{"formula": "TaVW2", "sg": "P2/m", "xc": "r²SCAN", "remark": "doubtful: it includes the strain energy of another functional's geometry", "formation energy per atom [eV/atom]": 0.0}
{"formula": "CsCl-type TlBr", "sg": "Pm-3m", "xc": "GW (G₀W₀@PBE)", "calculated energy band gap [eV]": 3.1, "measured": "band gap 2.68 eV"}
{"formula": "Hf2TiTaN4", "sg": "P2/m", "case": "on the lattice of Hf2TiVN4", "xc": "PBE", "calculated energy band gap [eV]": 0.0}
{"formula": "CdZn2O3", "sg": "P63mc", "xc": "MACE-MPA-0 (machine-learned potential)", "compression modulus [GPa]": 111}
{"formula": "LiInCl4", "sg": "R-3m", "case": "at 2 GPa", "xc": "PBEsol", "calculated energy band gap [eV]": 2.1}
{"formula": "W3Ti2Si4", "sg": "C2/m", "xc": "r²SCAN", "avg. NN distance at the Ti site (14 neighbors) [Å]": 2.837}
{"formula": "Co3Rh", "sg": "R-3m", "xc": "PBE", "mass per unit volume [g/cc]": 9.716, "mean nearest-neighbour (NN) spacing [Å]": 2.501, "a-axis length [Å]": 2.585, "unit-cell edge length c [Å]": 24.78, "avg. NN distance at the Co site (12 neighbors) [Å]": 2.554}
{"formula": "ZnSnO2", "sg": "Imma", "xc": "LDA", "remark": "doubtful: it includes the strain energy of another functional's geometry", "formation energy per atom [eV/atom]": -1.4}
{"formula": "GeSi2N4", "sg": "Imma", "xc": "PBEsol", "calculated lowest direct band-gap energy E_dir [eV]": 1.836}
{"formula": "Zn3Bi2", "sg": "Pn-3m", "xc": "PBEsol", "N(E) within ~0.2 eV of E_F [states/eV per atom]": 0.289}
{"formula": "zinc-blende FeN", "case": "+1.6% uniaxial strain along [110], other dimensions held", "xc": "optB88-vdW", "remark": "without LO-TO splitting", "maximum zone-center phonon frequency (no LO-TO splitting) [cm⁻¹]": 629}
{"formula": "SnSi3CGe3", "sg": "Cm", "case": "+2% uniaxial strain along [100], other dimensions held", "xc": "GFN1-xTB (tight binding)", "E_strained − E_unstrained [meV per atom]": 3.749, "applied uniaxial stress (σ > 0 for tension) [GPa]": 2.932}
{"formula": "Co2Te3", "sg": "R-3", "xc": "MACE-MPA-0 (machine-learned potential)", "shear modulus (VRH average) [GPa]": 36.62, "Young's modulus E in the Hill approximation [GPa]": 93.81, "C11 [GPa]": 137.5, "C12 [GPa]": 57.83, "C13 [GPa]": 43.26, "C33 [GPa]": 94.41}
{"formula": "cubic BaZrO3", "xc": "PBE", "mass per unit volume [g/cc]": 6.067, "mean nearest-neighbour (NN) spacing [Å]": 2.290, "a-axis length [Å]": 4.230, "avg. NN distance at the Ba site (12 neighbors) [Å]": 2.991, "measured": "density 6.26 g/cm³ (cubic, theoretical (X-ray) density), a = 4.19 Å"}
{"formula": "CsCl-type RbBr", "case": "+1.5% uniaxial strain along [110]", "xc": "PBE", "electron effective mass m* [mₑ]": 0.33}
{"formula": "Ta4CN3", "sg": "Cmmm", "xc": "PBE", "mass per unit volume [g/cc]": 14.77, "mean nearest-neighbour (NN) spacing [Å]": 2.187, "a-axis length [Å]": 6.266, "length of lattice vector b [Å]": 8.873, "unit-cell edge length c [Å]": 3.145, "avg. NN distance at the Ta site (6 neighbors) [Å]": 2.220}
{"formula": "AuBiNF", "sg": "P3m1", "xc": "revPBE+D3(BJ)", "calculated energy band gap [eV]": 0.0}
{"formula": "cubic SrSnO3", "sg": "Pm-3m", "case": "on the lattice of BaSnO3", "xc": "PBEsol", "remark": "doubtful", "hole effective mass m_h* harmonically averaged over directions [mₑ]": 1.004}
{"formula": "SrYZnTaO6", "sg": "F-43m", "xc": "PBE", "calculated energy band gap [eV]": 2.5}
{"formula": "ordered NiGe0.625Si0.375", "sg": "Pm", "case": "+4.5% shear strain between [100] and [010]", "xc": "PBE", "N(E) within ~0.4 eV of E_F [states/eV per atom]": 0.317, "E_strained − E_unstrained [meV per atom]": 9.239, "shearing stress (τ) [GPa]": 4.947}
{"formula": "Li2PdIn", "sg": "F-43m", "case": "on the lattice of Li2PdAl", "xc": "LDA", "N(E) within ~0.2 eV of E_F [states/eV per atom]": 0.332, "avg. Fermi velocity v_F [10⁵ m/s]": 9.548}
{"formula": "ordered Ge0.625Si0.375", "sg": "P3m1", "case": "+1.6% uniaxial strain along [1-100], other dimensions held", "xc": "PBE0", "calculated lowest direct band-gap energy E_dir [eV]": 1.520}
{"formula": "CsSrBr3", "sg": "Pnma", "xc": "HSE06", "calculated lowest direct band-gap energy E_dir [eV]": 5.952}
{"formula": "ordered Sn0.0625Ge0.0625Si0.875", "sg": "P-42m", "xc": "GLLB-SC", "electron effective mass m* [mₑ]": 0.27}